Calculated properties

Sn2Ba (Pnma) | HSE03 | volume 37.0 Å³/atom [measured: Sn2Ba (P-3m1): volume 34.65 Å³/atom (293 K, diffraction)]
In2GeS (I-42d) | r²SCAN+rVV10 | volume 27.4 Å³/atom